Calculated properties

Compound  Space group  Case  Functional  Remark  Highest Γ-point phonon frequency [cm⁻¹]  measured
NbW3CN3  Pmm2  -  PET-OMat-S (machine-learned potential)  without LO-TO splitting  671  -
SrMoO4 (strontium molybdenum oxide)  Cmcm  -  DFT (r2SCAN)  without LO-TO splitting  924  SrMoO4 (I41/a): highest zone-centre phonon = 888 cm⁻¹ (spontaneous Raman)
Nb-Ru-Ir-Co compound NbRuIrCo  Pmmm  at 3 GPa  hybrid DFT (HSE06)  without LO-TO splitting  234  -
HfMoSi (hafnium molybdenum silicide)  P-62m  -  hybrid DFT (HSE06)  without LO-TO splitting  408  -
ZrSiC2  Pmn21  -  DFT (PBEsol)  without LO-TO splitting  852  -
Ba-Ca-Ni compound BaCaNi  P21/m  -  PET-OMat-S (machine-learned potential)  without LO-TO splitting  179  -
Tl2PdHgF6 (thallium palladium mercury fluoride)  C2/m  -  DFT (PBEsol)  without LO-TO splitting  501  -
BaSrBiAsO6  R3  -  LC-ωPBE  without LO-TO splitting  781  -